MoReO5 in Cc, under 8 GPa by DFT-PBE → V/N 11.2 Å^3/atom
ordered W0.5Mo0.5 in Ama2, biaxial ε∥ = +1.6%, (010) plane by MACE-MPA-0 (machine-learned potential) → V/N 16.2 Å^3/atom
TiTeO4 in Cmmm by PET-MAD-S 1.6+D3(BJ) (machine-learned potential) → V/N 12.1 Å^3/atom
Au2In in P63/mmc by vdW-DF-C09 → V/N 18.8 Å^3/atom
SiAl7 in P4/mmm by optB86b-vdW → V/N 16.2 Å^3/atom
GeScSbSe4 in I-4m2 by RPBE → V/N 26.2 Å^3/atom
HfAl2MgO6 in P4/mmm by MACE-MPA-0+D3(BJ) (machine-learned potential) → V/N 9.5 Å^3/atom
zinc-blende gallium arsenide in F-43m by PET-OMAD-S (machine-learned potential) → V/N 22.7 Å^3/atom; vs measured: volume = 22.59 Å³/atom (diffraction)
Ti3GeO8 in Cm by rigid-ion Morse (force field) → V/N 11.1 Å^3/atom
Cu2VSc in P4/mmm by DFT-PBEsol → V/N 14.6 Å^3/atom
NbMo3S8 in Pmm2, +2.4% biaxial strain in the (010) plane by GFN1-xTB (tight binding) (remark: doubtful: it relaxed to a cell whose proportions differ from the given one's by over 8%) → V/N 18.0 Å^3/atom
TlSe-type In0.5Ga0.5Se in I4/mcm, biaxial ε∥ = -4.5%, (100) plane by rVV10 → V/N 25.5 Å^3/atom
SnO2 (tin dioxide) in P4_2/nmc by DFT (LDA) → V/N 11.1 Å^3/atom; vs measured: SnO2 (P42/mnm): volume = 11.91 Å³/atom (diffraction)
NiPt3Ge2Si2 in Pm by MACE-MPA-0 (machine-learned potential) → V/N 15.2 Å^3/atom
AlBa2AsSe6 in P4/mmm by PET-OMat-S (machine-learned potential) → V/N 27.2 Å^3/atom
rock-salt cesium bromide in Fm-3m, under 3 GPa by SCAN → V/N 41.4 Å^3/atom
Ta2TiRuO8 in P2/m by SevenNet-l3i5 (machine-learned potential) → V/N 11.5 Å^3/atom
cubic perovskite KMnF3 in Pm-3m, spins ferromagnetic by DFT-PBEsol → V/N 14.6 Å^3/atom; vs measured: KMnF3 (Pm-3m): volume = 14.68 Å³/atom (240 K, diffraction)
CoFe2 in Fmmm, biaxial ε∥ = +0.75%, (010) plane by DFT-PBEsol → V/N 11.0 Å^3/atom
Ga2InP3 in P6_3mc by DFT-r2SCAN → V/N 22.0 Å^3/atom
NbN (niobium nitride) in P6_3mc by DFT-PBEsol → V/N 12.9 Å^3/atom; vs measured: NbN (Fm-3m): volume = 10.52 Å³/atom (diffraction)
Ru4PbSi3 in R3 by DFT-r2SCAN → V/N 14.6 Å^3/atom
chalcopyrite ZnGeP2 in I-42d by DFT-r2SCAN → V/N 19.9 Å^3/atom; vs measured: volume = 20.05 Å³/atom (diffraction)
hcp tantalum in P6_3/mmc by DFT-PBE → V/N 18.7 Å^3/atom; vs measured: Ta (P-421m): volume = 18.44 Å³/atom (295 K, diffraction)
NaBa3BiO6 in R-3c by DFT (LDA) → V/N 16.7 Å^3/atom
ordered Sc0.5Al0.5N in Imma by DFT-PBEsol → V/N 9.8 Å^3/atom
C40 tantalum digermanide by PET-OMat-S (machine-learned potential) → V/N 16.5 Å^3/atom; vs measured: volume = 15.79 Å³/atom (diffraction)
MoHf2CN2 in P3m1, biaxial ε∥ = -1%, (0001) plane by DFT-PBE → V/N 11.3 Å^3/atom
LaYO3 (lanthanum yttrium oxide) in P3m1 by r2SCAN+rVV10 → V/N 14.9 Å^3/atom
hexagonal FeTe in P63/mmc, started as Pnma by SevenNet-0 (machine-learned potential) → V/N 18.3 Å^3/atom; vs measured: volume = 17.67 Å³/atom (diffraction)
CuPt-ordered GaP0.5As0.5 in R3m by DFT-PBE → V/N 22.6 Å^3/atom
Al3RuTi2 in I-4m2, biaxial ε∥ = +2.4%, (001) plane by DFT-PBEsol → V/N 15.6 Å^3/atom